Task: estimate the r2SCAN meta-GGA result for the (10-10) facet of O9 Sb2 Sr3 Zn1 (P-3m1) (remark: may be polar).
Answer: surface energy 1.69 J/m2

Q: What does r2SCAN meta-GGA give for the (2 1 3) facet of Co-Zn compound CoZn3 (I4/mmm)?
A: The work function is 4.38 eV.

Q: What does AFQMC on the volume (with the RPA's size correction) give for RbNaCdO2 (C2/c)?
A: The bulk modulus by AFQMC is 49.6 GPa, the volume by AFQMC is 17.89 Å³ per atom and the correction by AFQMC to the volume is -0.4 %.

Task: estimate the r2SCAN+rVV10 result for KMnO4 (potassium manganate(VII)) (P2_1/c) (NM calculation).
Answer: density 2.95 g/cm³ and cohesive energy 4.22 eV/atom
Measurements on KMnO4 (Pnma) find a cohesive energy of 2203.8 kJ/mol (298 K). Measurements on KMnO4 (phase not stated) find a density of 2.703 g/cm³ (orthorhombic).

Task: estimate the r2SCAN meta-GGA result for the (1 5 1) facet of Sc-Ni-Ga compound Sc2Ni3Ga5 (Cmc2_1) (NM calculation).
Answer: surface energy 1.58 J/m2

Task: estimate the r2SCAN+rVV10 result for beta-uranyl hydroxide.
Answer: volume 12.2 Å³/atom
As measured, it has a volume of 12.59 Å³/atom (diffraction).

Task: estimate the DFT (PBEsol) result for manganese cobalt silicide (MnCoSi2) (P2_1).
Answer: volume 10.8 Å³/atom

Q: What does r2SCAN meta-GGA give for the (0 0 1) facet of Nd-Pd-Au compound Nd2PdAu2 (C2/m)?
A: The surface energy is 1.04 J/m2.

Task: estimate the r2SCAN+rVV10 result for Cl1 I2 Sc1 (C2/m).
Answer: density 3.91 g/cm³, energy above competing phases 21 meV/atom and cohesive energy 3.88 eV/atom

Q: What does r2SCAN meta-GGA give for the (321) surface of MnIn4 (Im-3m) (remark: perhaps lowered by a distortion)?
A: The surface energy is 0.75 J/m2.

Task: estimate the HSE06 hybrid DFT result for calcium zirconium oxide (Ca6ZrO8) (Fm-3m).
Answer: calculated band gap 5.76 eV

Task: estimate the r2SCAN meta-GGA result for Y2O2(O2) (C2/m).
Answer: volume 12.9 Å³/atom
Experimentally, Y2O2(O2) (P21/c) has a volume of 17.16 Å³/atom (diffraction).